Simulation summary

- hexagonal NbTaCN (P6_3mc, #186), (0001)-plane biaxial strain: -1.6%: LAK density of states N(E) averaged over approximately EF ± 0.2 eV 0.286 states/eV per atom
- Pb4C3Ge (P-4m2), -1.5% biaxial strain in the (001) plane: r2SCAN (remark: doubtful) density of states N(E) averaged over approximately EF ± 0.2 eV 0.161 states/eV per atom
- orthorhombic MnInSr2O5F (Pmmm, #47): r2SCAN (remark: not the ground state; doubtful) density of states N(E) averaged over approximately EF ± 0.2 eV 0.085 states/eV per atom, spin polarisation near the Fermi level 0.55 %
- hexagonal CoMoGe (P-62m, #189), at the lattice parameters of TiCoGe: PBE density of states N(E) averaged over approximately EF ± 0.2 eV 0.891 states/eV per atom, spin polarisation near the Fermi level -15.61 %, highest spin moment of any atom 0.914 μB
- rhombohedral HfZrCN (R3m, #160): PBE density of states N(E) averaged over approximately EF ± 0.2 eV 0.242 states/eV per atom, average Fermi velocity 8.379 10⁵ m/s
- orthorhombic Be3PBi (Pmm2, #25): PBE density of states N(E) averaged over approximately EF ± 0.2 eV 0.165 states/eV per atom
- trigonal NiPtFe (P3m1, #156), (0001)-plane biaxial strain: +1%: PW91 density of states N(E) averaged over approximately EF ± 0.2 eV 0.958 states/eV per atom, average Fermi velocity 3.688 10⁵ m/s, spin polarisation near the Fermi level -60.27 %, highest spin moment of any atom 2.823 μB, E_strain 3.074 meV per atom, average of the two in-plane principal stresses (tension taken as positive) 3.792 GPa
- monoclinic ordered TiSi0.5Ge0.5 (C2/m, #12), (010)-plane biaxial strain: -2.4%: r2SCAN+rVV10 density of states N(E) averaged over approximately EF ± 0.2 eV 0.451 states/eV per atom
- hexagonal FePd (iron palladium) (P6_3/mmc, #194): LDA density of states N(E) averaged over approximately EF ± 0.2 eV 0.769 states/eV per atom, average Fermi velocity 3.783 10⁵ m/s, spin polarisation near the Fermi level -60.34 %, highest spin moment of any atom 2.754 μB; vs measured: FePd (P4/mmm): ordered moment = 3.01 μB (for Fe, extrapolated from room temperature to 0 K, by neutron diffraction)
- rhombohedral Pb5C3Ge2 (R3m, #160): rSCAN density of states N(E) averaged over approximately EF ± 0.2 eV 0.238 states/eV per atom
- trigonal NiCoRuSi6 (P3m1, #156), +1.5% biaxial strain in (0001), no Poisson relaxation: optB88-vdW density of states N(E) averaged over approximately EF ± 0.2 eV 0.391 states/eV per atom
- monoclinic Sn2Cu3Ag3 (Pm, #6), (001)-plane biaxial strain: -1%: PBEsol density of states N(E) averaged over approximately EF ± 0.2 eV 0.251 states/eV per atom, E_strain 1.300 meV per atom, average of the two in-plane principal stresses (tension taken as positive) -1.266 GPa
- trigonal Pt2VSe4Te2 (P-3m1, #164), (0001)-plane biaxial strain: -1%: PBE+D3(BJ) density of states N(E) averaged over approximately EF ± 0.2 eV 0.493 states/eV per atom, spin polarisation near the Fermi level 68.01 %, highest spin moment of any atom 1.618 μB, E_strain 1.864 meV per atom, average of the two in-plane principal stresses (tension taken as positive) -1.354 GPa
- orthorhombic PtMnTe2 (Pmma, #51), uniaxially strained by -1% along [100]: PBEsol density of states N(E) averaged over approximately EF ± 0.2 eV 0.722 states/eV per atom, spin polarisation near the Fermi level -16.75 %, highest spin moment of any atom 3.077 μB, E_strain 0.846 meV per atom, uniaxial stress σ (positive in tension) -1.185 GPa
- β-cobalt: PBE density of states N(E) averaged over approximately EF ± 0.2 eV 1.145 states/eV per atom, average Fermi velocity 3.817 10⁵ m/s, spin polarisation near the Fermi level -73.84 %, highest spin moment of any atom 1.710 μB; vs measured: Co (cubic close-packed (fcc), nanocrystalline, Fm-3m): ordered moment = 1.8 μB (film, 21.6 nm, for Co, 300 K, SQUID magnetometry)
- AgPt3Au2 (C2): optB86b-vdW density of states N(E) averaged over approximately EF ± 0.2 eV 0.724 states/eV per atom
- orthorhombic Mo2W2NbTa (Amm2, #38): PBEsol density of states N(E) averaged over approximately EF ± 0.2 eV 0.480 states/eV per atom
- hexagonal MoTaN2 (P-6m2, #187): r2SCAN density of states N(E) averaged over approximately EF ± 0.2 eV 0.392 states/eV per atom
- tetragonal SnCdS2 (P4/nmm, #129): LDA density of states N(E) averaged over approximately EF ± 0.2 eV 0.215 states/eV per atom
- tetragonal CuSe (copper(II) selenide) (P4/nmm, #129), +1.6% [110] uniaxial strain, lateral dimensions fixed: r2SCAN+rVV10 density of states N(E) averaged over approximately EF ± 0.2 eV 0.698 states/eV per atom, average Fermi velocity 4.509 10⁵ m/s, E_strain 0.994 meV per atom, uniaxial stress σ (positive in tension) 1.224 GPa
- ZnAuInO4 (R3m), on the lattice of ZnAuGaO4: PBEsol density of states N(E) averaged over approximately EF ± 0.2 eV 0.231 states/eV per atom
- cubic ScSb (scandium antimonide) (Fm-3m, #225), at the lattice parameters of ScAs: LDA density of states N(E) averaged over approximately EF ± 0.2 eV 0.180 states/eV per atom, average Fermi velocity 7.789 10⁵ m/s
- WGe2 (I4/mmm): PW91 density of states N(E) averaged over approximately EF ± 0.2 eV 0.279 states/eV per atom, average Fermi velocity 4.612 10⁵ m/s
- orthorhombic NbZrHf2Si4 (Pmm2, #25): r2SCAN density of states N(E) averaged over approximately EF ± 0.2 eV 0.412 states/eV per atom